crystal, space group, system, functional, remark, electron work function [eV], experiment
CoNi2Au3Sn6, C2/m, "(100) facet, thickness t = 19.0 Å", r²SCAN+rVV10, -, 4.71, -
Hf2Ni4ZnIn, P-3m1, "(10-10) facet, thickness t = 7.2 Å", optPBE-vdW, -, 4.18, -
Ca2Cu2Ga, -, "(100) slab, about 8 Å thick, with barium in place of the outermost calcium", AM05, -, 1.16, -
CrPdP, -, "(10-10) slab, about 11 Å thick, with molybdenum in place of the outermost chromium", r2SCAN meta-GGA, doubtful, 4.41, -
Hf3C2O, C2/m, "(100) facet, thickness t = 14.6 Å", DFT (PBEsol), -, 2.88, -
YTaGe, P4/nmm, "(100) facet, thickness t = 8.0 Å", DFT-LDA, -, 3.91, -
Ta4Nb5, I4/mmm, "(100) facet, thickness t = 14.7 Å", DFT (PBEsol), -, 3.76, -
Y2ZrP3, I4/mmm, "(100) facet, thickness t = 7.7 Å", HSEsol+SOC, -, 3.65, -
Ta2Nb2Mn, I4/mmm, "(101) surface, 12.4 Å film", HSE06 hybrid DFT, -, 3.40, -
RuCrO4, Cmmm, "(100) facet, thickness t = 12.6 Å", r²SCAN+rVV10, doubtful, 6.20, -
VMn2Ga, Fm-3m, "(110) facet, thickness t = 6.1 Å", DFT (PBEsol), doubtful, 4.90, -
Hf4AlP, I422, "(100) facet, thickness t = 13.1 Å", HISS, -, 3.06, -
SnSi8C, R3m, "(11-20) facet, thickness t = 5.6 Å", DFT-LDA, -, 4.72, -
Sr3Al2SnGe, Imm2, "(100) facet, thickness t = 4.3 Å", v2-sregTM, -, 2.89, -
Pt8Al, I4/mmm, "(100) surface, 12.4 Å film", HSE06 hybrid DFT, -, 5.14, -
Ta3Ge2, P4/mbm, "(100) facet, thickness t = 6.8 Å", DFT (PBEsol), -, 4.53, -
ordered CoGe0.2Si0.8, P4/m, "(101) facet, thickness t = 9.7 Å", r²SCAN+rVV10, -, 4.80, -
Ca2NiCuSn4, Amm2, "(010) facet, thickness t = 6.5 Å", r2SCAN meta-GGA, -, 3.77, -
CoNiSi, Pnma, "(001) facet, thickness t = 3.5 Å", HSE06 hybrid DFT, doubtful, 4.09, -
NbRu2Al, P4/mmm, "(110) facet, thickness t = 8.7 Å", r2SCAN meta-GGA, -, 4.56, -
ScZnIn2, -, "(001) slab, approximately 7 Å in thickness, {0001}-oriented in the parent hexagonal frame, magnesium in place of the outermost indium", HISS+SOC, -, 3.76, -
V4MoPt5, P4/mmm, "(110) facet, thickness t = 7.6 Å", vdW-DF-C09, -, 4.54, -
IrRhZnSi, F-43m, "(110) facet, thickness t = 8.4 Å", HSE06 hybrid DFT, -, 5.01, -
SrRh2Ga2, Fddd, "(010) facet, thickness t = 5.2 Å", DFT (PBEsol), -, 3.93, -
CaZrP, P4/nmm, "(100) facet, thickness t = 10.3 Å", DFT-LDA, -, 3.54, -
alpha-FeSi2, -, "(101) facet, thickness t = 4.8 Å", r2SCAN meta-GGA, -, 4.53, "FeSi2 (Cmce): work function 4.7 eV (film, ultraviolet photoelectron spectroscopy)"
CaNbIr2Al, I-4m2, "(100) facet, thickness t = 8.3 Å", DFT (PBEsol), -, 3.88, -
CrCo5, Amm2, "(010) facet, thickness t = 6.1 Å", DFT (PBEsol), doubtful, 4.53, -
HfZr4C4N, I4/mmm, "(110) facet, thickness t = 9.3 Å", r²SCAN+D3(BJ)+SOC, -, 3.48, -
SrCa3Zn, Cm, "(010) facet, thickness t = 4.1 Å", r2SCAN meta-GGA, -, 2.57, -
La2Sb, Pnma, "(110) facet, thickness t = 8.1 Å", HSE06 hybrid DFT, -, 2.88, -
Y2RhSi2, C2/m, "(010) facet, thickness t = 6.3 Å", DFT (PBEsol), -, 3.76, -